Computed values

Crystal & Symmetry & System & Theory & Result & measured \\
\hline
rock-salt PbSe & #225 & - & r2SCAN meta-GGA & volume 29 Å³/atom & volume 28.71 Å³/atom (diffraction) \\
CdHg2Te3 & P3m1 & (11-20) surface, 9.2 Å film & DFT-LDA & electron affinity 4.3 eV & - \\
rhombohedral B$_{2}$NP (11-20) & #160 & 10.2 Å film & DFT (PBE) & work function 4.7 eV & - \\
cubic MoSi & #198 & - & DFT (PBEsol) & formation energy -0.4 eV/atom & - \\